First-principles data

r²SCAN+D3(BJ) gives CdI2-type SiS2 (space group P-3m1) (+4.5% shear strain between [0001] and [1-100]) a strain energy of 1.013 meV atom⁻¹ and a shear stress component of 0.358 GPa. HSE12 gives Mg2Pb2SSe3 (space group P3m1) a calculated minimum vertical band gap of 2.473 eV. PBEsol gives ordered In0.5Ga0.25Al0.25Sb (space group Amm2) an elastic-constant Debye temperature TD of 217.9 K. PET-OMat-S (machine-learned potential) gives Mn3FeNi4 (space group P4/mmm) a lowest zone-center optical phonon frequency (negative if imaginary) of 88.35 1/cm. PET-OMat-S (machine-learned potential) gives TiPt5P (space group P4/mmm) an elastic stiffness coefficient c44 of 60.58 GPa, a Poisson's ratio (Voigt–Reuss–Hill average) of 0.350, an isotropic aggregate VP of 4.359 km/s, an aggregate shear-wave velocity VS of 2.091 km/s and an elastic-constant Debye temperature TD of 281.0 K. r²SCAN predicts that Ti6NbAl5 (space group P2/m) (at 16 GPa) has a V/N of 14.7 A^3/atom. HSE06+D3 predicts that C10H34N4Na2O22P4 (space group P-1) (remark: doubtful: the cell isn't fully relaxed) has a conduction-band effective mass of 4.61 m_e. r²SCAN+D3(BJ) gives ordered GaSe0.75S0.25 (space group P63mc) (at 3 GPa) a conduction-band effective mass of 0.37 m_e. PBEsol gives In3GaAs3P (space group P4/mmm) a R at 589 nm of 64.01 %, a n at 589 nm of 5.017, an extinction coefficient k at 589 nm of 4.422, a n at 193 nm of 1.187 and an extinction coefficient k at 193 nm of 2.262. r²SCAN+rVV10 predicts that CaScSb2 (space group I4/mmm) (+2.4% biaxial strain in the (001) plane) (remark: doubtful) has a strain energy of 8.734 meV atom⁻¹. LDA predicts that PbZnTe2 (space group R3m) (-1% biaxial strain in the (0001) plane) has a lowest zone-center optical phonon frequency (negative if imaginary) of 23.05 1/cm. PBEsol gives Ru4Rh2NiAl7 (space group C2/m) a volumetric mass density of 7.869 g/cm³, an average nearest-neighbour interatomic distance of 2.537 Å, a unit cell dimension a of 12.54 Å, a unit cell dimension b of 4.182 Å, a lattice parameter c of 8.867 Å and a conventional-cell β of 128.9 °. MACE-MPA-0 (machine-learned potential) predicts that TlSe-type TlS has a V/N of 28.1 A^3/atom. As measured, TlS (I4/mcm) has a volume of 25.76 Å³/atom (diffraction). N12 predicts that HfPo (space group P63/mmc) (remark: doubtful: the average over energy may be far from the value at the Fermi level itself, and can even change the other way) has a density of electronic states g(E) within roughly 0.2 eV on either side of the Fermi level of 0.512 states/eV per atom. B3PW91 predicts that CaSe2 (space group C2/c) has a calculated minimum vertical band gap of 1.779 eV. MS-PBEl gives BaTiSe3 (space group I4/mcm) (on the lattice of BaZrSe3) a calculated minimum vertical band gap of 0.288 eV. Experimentally, unstrained BaTiSe3 (P31c) has a band gap of 0.2 eV (lowest absorption edge in polarised infrared transmission).